With PBEsol+DMFT, we obtain for Hf3TiRu2 in Amm2 a calculated E_g of 0.0 eV. Calculations on C10H2F2O2S2 in C2/c with HSE06+D3 yield a calculated E_g of 2.0 eV. Experiment gives unstrained MgGeO3 (Pbca) an optical gap of 5.68 eV (polycrystal, 295 K, diffuse reflectance). Calculations on ilmenite-type magnesium metagermanate (-0.5% strain applied along the [1-100] axis) with HSE06 hybrid DFT yield a calculated E_g of 6.0 eV. Calculations on ordered Cs0.5Rb0.5H in P4/mmm (-2.4% equibiaxial strain in (110)) with AM05 yield a calculated E_g of 2.4 eV. Calculations on vanadium monoselenide in P63/mmc (-2% equibiaxial strain in (0001)) with HSE06 hybrid DFT (remark: not the ground state; doubtful) yield a calculated E_g of 1.4 eV. Calculations on ZrTaRu2 in P4/mmm (+2.4% axial strain along [100] at fixed cross-section) with HSE06 hybrid DFT yield a calculated E_g of 0.0 eV. Calculations on Cs2RhBr5 in P4/mmm (fixed Cs2RhCl5 cell) with HSE06 hybrid DFT (remark: doubtful) yield a calculated E_g of 0.8 eV. With PBE0, we obtain for ScAgCu2F8 in I-4 (+2.4% equibiaxial strain in (001)) a calculated E_g of 3.9 eV. Calculations on IrRh6In in P4/mmm (+3% strain applied along the [001] axis) with WC yield a calculated E_g of 0.0 eV. With HISS, we obtain for C17H13F3O5S in P-1 (under an applied pressure of 2 GPa) a calculated E_g of 2.3 eV. When PbSe0.5Te0.5 (alloy, Fm-3m) is measured, the band gap is 0.3 eV (300 K, optical gap). Calculations on ordered PbSe0.5Te0.5 in R-3m with GW (G₀W₀@r²SCAN) yield a calculated E_g of 0.9 eV. With DFT-LDA, we obtain for ScAlBr6 in Fm-3m (fixed ScGaBr6 cell) a calculated E_g of 1.2 eV.